{"formula": "YLuO3", "sg": "R-3c, No. 167", "xc": "r2SCAN", "formation energy [eV/atom]": -3.69}
{"formula": "Si3C5", "sg": "P-43m, No. 215", "case": "(001) in-plane biaxial strain of -0.75%", "xc": "PBE+D3", "volume [Å³/atom]": 9.1}
{"formula": "Cd2HgS3", "sg": "I-4m2, No. 119", "xc": "PBEsol", "lowest optical phonon at the zone centre (negative if imaginary) [cm⁻¹]": 32.39}
{"formula": "InGa2AlO6", "sg": "Cm, No. 8", "case": "+1.5% biaxial strain in (010), no Poisson relaxation", "xc": "PBEsol", "energy relative to the unstrained cell [meV/atom]": 5.130, "mean in-plane stress, positive in tension [GPa]": 5.276}
{"formula": "Sr2HfZrO6", "sg": "P4/mmm, No. 123", "case": "at p = 5 GPa", "xc": "PBEsol", "volume [Å³/atom]": 13.6}
{"formula": "SnCu", "sg": "R-3m", "case": "on the lattice of AlCu", "xc": "LDA", "density of states within about 0.2 eV of the Fermi level [states/eV per atom]": 0.273}
{"formula": "TiSiO4", "sg": "Cmmm, No. 65", "xc": "r2SCAN", "lowest optical phonon at the zone centre (negative if imaginary) [cm⁻¹]": 120.5}
{"formula": "La2IrCuSb4", "sg": "P-4m2", "xc": "PET-OMat-S (machine-learned potential)", "formation energy [eV/atom]": -0.69}
{"formula": "Ti2N", "sg": "P-3m1, No. 164", "xc": "PBEsol", "density [g/cm³]": 5.024, "mean distance to the nearest neighbour [Å]": 2.072, "lattice constant a [Å]": 2.971, "lattice constant c [Å]": 4.746, "mean distance from the N site to its 6 nearest neighbours [Å]": 2.072, "measured": "Ti2N (P42/mnm): density 4.91 g/cm³ (X-ray density)"}
{"formula": "MgNi3O4", "sg": "R-3m", "case": "+2.4% biaxial strain in the (11-20) plane", "xc": "WC", "net magnetic moment [μB/atom]": 0.00}
{"formula": "L12 PdCu3", "xc": "PBEsol", "density of states within about 0.2 eV of the Fermi level [states/eV per atom]": 0.386, "mean Fermi velocity [10⁵ m/s]": 6.147}
{"formula": "ZnCd3O4", "sg": "Pm-3m", "xc": "PBE", "calculated band gap [eV]": 0.00, "measured": "ZnCd3O4 (alloy, Fm-3m): optical gap 2.8 eV"}